Simulation summary

* LiN2Ta (I-42d): vdW-DF-cx computed lowest direct bandgap 2.447 eV
* Ga3AlN4 (R-3m), on the lattice of Sc3AlN4: HSE03 computed lowest direct bandgap 1.690 eV; vs observed: Ga3AlN4 (alloy, P63mc): band gap 3.95 eV (film, 106 nm, 300 K, spectroscopic ellipsometry)
* ordered Cd0.25Zn0.75S0.5Se0.5 (R3m): HSE06 computed lowest direct bandgap 1.790 eV, hole eff. mass (directional harmonic avg.) 0.438 m₀, G_Hill 26.20 GPa, Young's modulus E in the Hill approximation 69.00 GPa, elastic tensor component C11 98.05 GPa, elastic tensor component C12 45.72 GPa
* fluorite-type strontium chloride (Fm-3m), biaxial ε∥ = -2.4%, (111) plane: HSE06 computed lowest direct bandgap 6.818 eV; vs observed: unstrained SrCl2 (Fm-3m): band gap 7.5 eV
* As5BGa4 (I-4m2), under uniaxial strain of -2% in the [100] direction: revPBE0 computed lowest direct bandgap 1.765 eV, elastic strain energy 3.767 meV atom⁻¹, stress along the uniaxial loading direction (positive for tension) -2.898 GPa
* chalcopyrite lithium gallium selenide: AM05 computed lowest direct bandgap 2.187 eV; vs observed: band gap 3.3 eV (powder, diffuse reflectance)
* SnSi5C6 (P3m1), -2.4% biaxial strain in the (0001) plane, other dimensions held: HSE06 computed lowest direct bandgap 3.237 eV
* magnesium molybdate (C2/c): HSE06 computed lowest direct bandgap 4.414 eV; vs observed: MgMoO4 (C2/m): optical gap 4.97 eV (the energy at which the edge's Urbach tails converge, from 100 to 500 K, by optical absorption, on a single crystal)
* LuSb2O4Cl (P4/mmm): HSE06 computed lowest direct bandgap 2.419 eV
* Al2GaN3 (I4/mmm), P = 20 GPa: HSE06 computed lowest direct bandgap 5.714 eV; vs observed: Al2GaN3 (alloy, P63mc): band gap 4.87 eV (film, optical transmittance and reflectance)
* NaSeTeY (I2_12_12_1): HSEsol computed lowest direct bandgap 3.131 eV
* magnesium metasilicate (R32): GW (G0W0 from r²SCAN) computed lowest direct bandgap 8.515 eV; vs observed: MgSiO3 (enstatite, Pbca): band gap 8.8 eV (300 K, normal-incidence specular reflectance)
* LuSe4Ta (P2/c): HSE06 computed lowest direct bandgap 1.204 eV
* MgNaRbSe2 (I-4m2): mBEEF computed lowest direct bandgap 3.147 eV
* Pb3Se6Sn2 (C2): rVV10 (remark: doubtful: the gap is so narrow that the bands may be crossed or inverted) computed lowest direct bandgap 0.292 eV
* AlAs2B (P-4m2), under uniaxial strain of -0.8% in the [001] direction: PBEsol computed lowest direct bandgap 0.552 eV
* barium aluminum tantalate (Fm-3m), under uniaxial strain of +0.5% in the [001] direction: HSE06 computed lowest direct bandgap 4.754 eV
* AlAs4BGaIn (Pm), P = 6 GPa: DD-r²SCANH computed lowest direct bandgap 1.127 eV
* Ag2Br2HgI2 (P1), biaxial ε∥ = +0.75%, (010) plane: PBEsol computed lowest direct bandgap 1.071 eV
* M-yttrium tantalate, P = 1.5 GPa: DSH computed lowest direct bandgap 7.030 eV; vs observed: YTaO4 (C2/c) at ambient pressure: optical gap 5.0 eV (single crystal, absorption edge from Tauc plots of polarized transmittance)
* RbS2Sc (R-3m): HSE06 computed lowest direct bandgap 3.729 eV
* GaIn2N5Y2 (R-3m), -2.25% biaxial strain parallel to (10-10), zero out-of-plane strain: evGW0@r²SCAN computed lowest direct bandgap 2.489 eV
* K3LuO8Ta2 (P-3m1): DD-r²SCANH computed lowest direct bandgap 7.724 eV
* BrH3S (R3m), under uniaxial strain of -3% in the [1-100] direction: PBEsol+D4 computed lowest direct bandgap 4.379 eV
* Bi2CsF7 (Cmmm), under uniaxial strain of +0.75% in the [001] direction: HSE06 computed lowest direct bandgap 4.848 eV, elastic strain energy 0.471 meV atom⁻¹, stress along the uniaxial loading direction (positive for tension) 1.010 GPa
* Mg2S2Se3TeZn4 (C2): HSE06 computed lowest direct bandgap 2.545 eV
* sulfur dioxide (P2_12_12_1), P = 2 GPa: B3LYP computed lowest direct bandgap 4.462 eV
* KRbSe5 (Cm): LC-ωPBE computed lowest direct bandgap 5.787 eV
* ordered Hg0.2Zn0.8Te (P3m1): r²SCAN+rVV10 computed lowest direct bandgap 0.798 eV
* BBaCuSe3 (C2/m), P = 6 GPa: DD-r²SCANH computed lowest direct bandgap 1.543 eV
* Ca2F6Hg (Immm), biaxial ε∥ = -2.4%, (001) plane: HSE06 computed lowest direct bandgap 4.984 eV
* Ba5O15Ta4 (P-3m1), uniaxial [1-100] strain of +1.6%, laterally clamped: HSE06 computed lowest direct bandgap 4.650 eV, elastic strain energy 2.726 meV atom⁻¹, stress along the uniaxial loading direction (positive for tension) 3.710 GPa